{"compound": "platinum boride Pt3B", "space_group": "Cm", "method": "time-dependent LDA", "TDDFT principal electron energy-loss peak position [eV]": 31.7}
{"compound": "lead bismuth mercury telluride PbBi2HgTe4", "space_group": "R-3m", "method": "r2SCAN+rVV10", "volume [Å³ per atom]": 35}
{"compound": "ordered Li2MgGa0.5Al0.5", "space_group": "P-4m2", "method": "DFT-r2SCAN", "computed E_gap [eV]": 0.0}
{"compound": "ordered LiHg0.5Zn0.5Sb", "space_group": "P-4m2", "method": "DFT-HSE06", "computed E_gap [eV]": 0.2}
{"compound": "Ti2TcRu", "space_group": "P4/mmm", "method": "DFT-r2SCAN", "volume [Å³ per atom]": 15}
{"compound": "BaGe3Te4", "space_group": "R-3m", "method": "r2SCAN+rVV10", "computed Kane energy E_P of the lowest direct interband transition [eV]": 7.84}
{"compound": "V4C3H", "space_group": "R-3m", "method": "DFT-r2SCAN", "formation energy [eV per atom]": -0.5}
{"compound": "ThGa2", "space_group": "P6/mmm", "method": "DFT-PBEsol", "intrinsic (phonon-limited) resistivity along the easy transport direction at room temperature [uOhm cm]": 15.54, "maximum-to-minimum directional resistivity ratio": 1.61, "phonon contribution to the electrical resistivity at 77 K (Ziman formula) [uOhm cm]": 3.38, "phonon-limited temperature coefficient of resistivity α (300 K) [% per K]": 0.35, "electron momentum relaxation time at room temperature (Drude model) [fs]": 37.0, "plasma frequency (PBEsol) [eV]": 2.73}
{"compound": "intermetallic YRh2Zn3", "space_group": "P6/mmm", "method": "r2SCAN+rVV10", "volume [Å³ per atom]": 16}
{"compound": "iron disilicide", "space_group": "P4/mmm", "method": "DFT-r2SCAN", "formation energy [eV per atom]": -0.2, "measured": "formation enthalpy = -77.8 kJ/mol (tetragonal)"}
{"compound": "rubidium copper vanadium sulfide Rb2CuVS4", "space_group": "Fddd", "method": "r2SCAN+rVV10", "formation energy [eV per atom]": -1.2}
{"compound": "Fe2P-type dinickel phosphide", "method": "DFT-r2SCAN", "net magnetization [μB per atom]": 0.0}
{"compound": "potassium aluminum oxide K3AlO3", "space_group": "C2/m", "method": "at 0 K, the Pockels tensor", "maximum clamped Pockels coefficient r^S [pm/V]": 0.00, "clamped n³r/ε in the optimal direction (ε parallel to the applied field) [pm/V]": 0.00, "max. n³r^S [pm/V]": 0.00}
{"compound": "nickel iron oxide Ni3FeO4", "space_group": "C2/m", "method": "a learned potential, at 300 K with vibrations, on a structure that the potential relaxed and DFT didn't", "vibrationally corrected equilibrium volume at room temperature (machine learning interatomic potential) [Å³ per atom]": 9.36}
{"compound": "GeAsTe2I", "space_group": "P3m1", "method": "r2SCAN+rVV10", "volume [Å³ per atom]": 30}
{"compound": "SeO2", "space_group": "Pmc21", "method": "DFT-r2SCAN", "net magnetization [μB per atom]": 0.0}
{"compound": "potassium zirconium sulfide K2ZrS3", "space_group": "Cmc2_1", "system": "gap: HSE06, wavelength: 589, thickness: 500", "method": "an independent-particle absorption spectrum (r2SCAN+rVV10, shifted to HSE06's gap)", "computed energy of the absorption threshold above the fundamental gap [eV]": 0.05, "variation of the optical absorption onset with polarisation [eV]": 1.02, "absorption coefficient at 589 nm [per μm]": 0.00, "theoretical maximum solar cell efficiency for a film 500 nm thick [%]": 7.5, "refractive index at 589 nm": 2.23, "birefringence at a wavelength of 589 nm": 0.230}
{"compound": "sodium copper sulfide NaCu3S", "space_group": "P4/nmm", "method": "r2SCAN+rVV10", "volume [Å³ per atom]": 14}
{"compound": "intermetallic Zn2Al", "space_group": "Cmmm", "method": "PBEsol, Reuss's bound at 300 K", "PBEsol-calculated K_Reuss at room temperature [GPa]": 78}
{"compound": "lithium neptunium sulfide Li2NpS3", "space_group": "Cmmm", "method": "DFT (LDA)", "attenuation length at a wavelength of 30.4 nm from time-dependent DFT [nm]": 43.2, "attenuation length at a wavelength of 58.4 nm from time-dependent DFT [nm]": 23.8, "TDDFT reflectance at 30.4 nm [%]": 0.33, "TDDFT reflectance at 58.4 nm [%]": 3.2, "absorption length ratio L_abs(30.4 nm)/L_abs(58.4 nm)": 1.8}
{"compound": "Cs2Cu2TiSe4", "space_group": "P42/mcm", "method": "r2SCAN+rVV10", "volume [Å³ per atom]": 27, "measured": "volume = 27.08 Å³/atom (153 K, diffraction)"}
{"compound": "MoTeO5", "space_group": "C2", "method": "r2SCAN+rVV10", "volume [Å³ per atom]": 13}
{"compound": "K2Ru3Ge3", "space_group": "P-6m2", "method": "r2SCAN+rVV10", "remark": "the magnetic order is undecided", "net magnetization [μB per atom]": 0.2}
{"compound": "niobium ruthenium boride NbRuB", "space_group": "P-62m", "method": "DFT-r2SCAN", "volume [Å³ per atom]": 12}